DFT results

formula  space group  case  functional  result  expt.
IrPt$_4$Pd$_3$  C2/m, no. 12  Pd$_{Ir}^{×}$ center, 32-atom cell, from the pure elements  GGA-PBEsol  energy of formation -0.38 eV  -
CaWO4  I41/a  -  PET-OMat-S (machine-learned potential)  cell volume per atom 13.6 Å³/atom  volume = 13.03 Å³/atom (diffraction)